Simulation summary

Crystal  Space group  System  Functional  Remark  Result  experiment
FeSiO3 orthopyroxene  -  -  MS2  -  unit cell dimension a 5.241 Å; unit-cell parameter b 18.441 Å; cell parameter along the c axis 9.103 Å  a = 5.239, b = 18.417, c = 9.073 Å (diffraction, on the paper's own axes)
antifluorite Li2Te  -  -  r2SCAN+D3  -  theoretical minimum direct energy gap 3.97 eV  -
cubic CsPbCl3  Pm-3m  on the r2SCAN+rVV10 structure  mTASK  -  theoretical energy band gap 3.73 eV  -
YAg  Pm-3m  -  BLYP  -  heat of formation -0.42 eV per atom  formation enthalpy = -53.6 kJ/mol
MgFe2O4  Imma  on the r2SCAN+U structure  HISS  -  theoretical energy band gap 3.72 eV  -
WNa3O4Cl  P4/nmm, no. 129  -  HSE06+D3  -  theoretical minimum direct energy gap 6.41 eV  -
ZnTmCsTe3  Cmcm, no. 63  -  PBE  4f levels left out  theoretical minimum direct energy gap 1.38 eV  -
cubic perovskite ZnKF3  -  -  r2SCAN  -  B0 84 GPa  bulk modulus = 79.97 GPa (cubic perovskite, 295 K, adiabatic, from single-crystal elastic constants, ultrasonic pulse)
cubic Laves phase Fe2Y  -  -  r2SCANh  -  net magnetic moment μ 1.27 μ_B/atom  saturation moment per atom = 1 μB (10 K, saturation magnetisation)
SrO2  I4/mmm, no. 139  -  B3LYP  -  theoretical energy band gap 5.11 eV  -
KEuGeS4  P21  -  PBE0  -  Eu spin moment 6.13 Bohr magnetons  -
defect chalcopyrite Ga2ZnS4  -  r2SCAN-optimized structure  G0W0@r2SCAN, plus r2SCAN's shift by spin-orbit coupling  -  theoretical minimum direct energy gap 3.96 eV  -
BaSm2ZnO5  Pnma  -  r2SCAN+rVV10  -  total (electronic + ionic) dielectric constant 20.2  static permittivity = 19.5 (ceramic, at microwave frequency)
Pb2MnO4  P-421c  -  AM05  -  unit cell dimension a 12.852 Å; cell parameter along the c axis 5.132 Å  a = 12.773, c = 5.142 Å (diffraction)
K2CrO4  Pnma  -  r2SCAN0  of the electrons alone, at long wavelengths  optical refractive index 1.60; birefringence 0.0176  refractive index = 1.722 (tarapacaite, α, orthorhombic, single crystal, at 589 nm)
MnEuO3  Pnma, no. 62  -  r2SCAN  -  energy required to separate the solid into free neutral atoms 5.54 eV per atom  -
KCl  -  -  LAK  -  B0 24 GPa  bulk modulus = 17.5 GPa (rocksalt, 298 K, isothermal, from compiled compressibilities)
Tl2BiP2S7  C2/c  -  BEEF-vdW  -  heat of formation -0.42 eV per atom  -
In2HgS4  Fd-3m, no. 227  r2SCAN-optimized structure  G0W0@r2SCAN  -  theoretical energy band gap 1.49 eV  band gap = 1.67 eV (10 K, optical transmission)
scheelite-type WBaO4  I41/a, no. 88  -  LAK  -  C33 91.3 GPa; C44 30.5 GPa; C66 39.0 GPa  -
double perovskite WMgBa2O6  Fm-3m, no. 225  -  BLYP  -  highest zone-center phonon frequency with LO-TO splitting 753 1/cm  -
beta-tungsten oxide (W10O29)  -  -  vdW-DF2  -  heat of formation -2.50 eV per atom  formation enthalpy = -16200 kJ/mol for W20O58 (monoclinic)
Ag8SiS6  Pna21  -  AM05  it relaxed far from the starting structure  average volume per atom 19.2 Å3/atom  volume = 19.59 Å³/atom (diffraction)
NiGd  Cmcm, no. 63  -  vdW-DF3-opt2  -  average volume per atom 19.9 Å3/atom  volume = 20.62 Å³/atom (diffraction)